DFT results

Crystal, Space group, System, Functional, Remark, Result, lab value
tetragonal ZrNbN2, P4/mmm, -1% uniaxial strain along [110], GGA-PBE, -, average transverse strain 0.176 %, -
LiAsNF, R3m, -, PBE+D3(BJ), -, a 2.990 angstrom; lattice parameter c 18.83 angstrom; density ρ 3.926 g/cm³; mean NN distance 1.890 angstrom, -
monoclinic VPtTe4, C2/m, -1.5% uniaxial strain along [001], LDA, -, DOS within ~0.2 eV of EF 0.617 states/eV per atom; DOS spin polarization near EF 45.21 %; highest spin magnetic moment among all atomic sites 1.489 μB, -
Ta2Nb2CN3, P3m1, -, PW91, -, DOS within ~0.2 eV of EF 0.265 states/eV per atom, -
CuSb4AlTe8, C2/m, -1% uniaxial strain along [010], rev-vdW-DF2, -, a 26.98 angstrom; lattice parameter b 4.197 angstrom; lattice parameter c 7.326 angstrom; density ρ 6.429 g/cm³; mean NN distance 2.908 angstrom; shortest Sb nearest-neighbour distance 2.922 angstrom, -
zinc-blende tin monocarbide, -, -, GGA-PBE, -, computed band-gap energy 0.91 eV, -
tetragonal ordered Mg0.5Cd0.25Zn0.25O, P4/mmm, -, MACE-MPA-0 (machine-learned potential), -, B0 146 GPa, -
orthorhombic ordered Cd0.5Mg0.25Zn0.25Se, P2221, -, GGA-PBEsol, -, hole effective mass (harmonic mean over directions) 0.259 m_0, -
orthorhombic W3NbGeSi7, Imm2, -, r²SCAN, -, computed band-gap energy 0.00 eV, -
rhombohedral ZrMoN2, R-3m, +1.5% biaxial strain in the (10-10) plane, PET-OMat-S (machine-learned potential), -, V/N 11.1 Å3/atom, -
tetragonal Co4FePt3, I4/mmm, +1% biaxial strain in the (001) plane, r2SCAN+rVV10, doubtful, DOS spin polarization near EF -70.74 %, -
YPd4B, P6/mmm, -, PET-OMat-S (machine-learned potential), -, B0 137 GPa, -
aluminium nitride, -, -0.75% biaxial strain in the (0001) plane, GGA-PBEsol, -, a 3.091 angstrom; lattice parameter c 5.011 angstrom; density ρ 3.282 g/cm³; mean NN distance 1.884 angstrom; shortest N nearest-neighbour distance 1.884 angstrom; longest N bond length in the first coordination shell 1.902 angstrom, "unstrained AlN (2H, P63mc): a = 3.11, c = 4.98 Å; unstrained AlN (P63mc): density = 3.3 g/cm³ (ceramic, AlN > 97%)"
tetragonal In2NP, P-4m2, -, GGA-PBE, -, arithmetic mean of the Voigt and Reuss shear moduli 35.44 GPa; polycrystalline Young's modulus (Hill) 92.98 GPa; elastic constant C11 140.2 GPa; elastic constant C12 47.60 GPa; elastic constant C13 67.45 GPa; elastic constant C33 99.54 GPa, -
beta-tritin tetranitride, P63/m, +1% biaxial strain in the (11-20) plane, GGA-PBE, -, V/N 17.3 Å3/atom, -
tetragonal PbVO3, -, spins ferromagnetic, PBE+D3(BJ), -, highest spin magnetic moment among all atomic sites 0.965 μB, -
orthorhombic ordered Ge0.5Si0.5SbCl, Pmm2, -, PBE+D3(BJ), -, computed band-gap energy 0.00 eV, -
orthorhombic ordered Mg0.5Zn0.5O, Pmc21, "+1.6% uniaxial strain along [100], other dimensions held", HSE06@PBE, -, computed band-gap energy 3.78 eV, Mg0.5Zn0.5O (alloy): band gap = 4.5 eV (film)
tetragonal Cs2PbSnI6, P4/mmm, -, SCAN, -, computed minimum direct band gap 0.966 eV, "CsPb0.5Sn0.5I3 (alloy, Pnma): band gap = 1.34 eV (film, optical absorption)"
TlAlPAs, P3m1, -, GGA-PBE, -, softest optical mode frequency at q = 0 (negative if unstable) 52.93 cm⁻¹, -
GdNi9Pb2, P4/mbm, -, PBE+U, -, V/N 14.2 Å3/atom, -
rhombohedral lithium orthotellurate, R-3, -, GGA-PBE, -, E_form -1.78 eV atom⁻¹, -
rock-salt titanium(IV) carbide, -, -, SevenNet-l3i5 (machine-learned potential), -, E_form -0.91 eV atom⁻¹, "formation enthalpy = -185 kJ/mol (NaCl type, 298 K)"
CsCl-type MnHg, -, -, PW91, doubtful: it includes the strain energy of another functional's geometry, E_form -0.02 eV atom⁻¹, formation enthalpy = -1 kcal/mol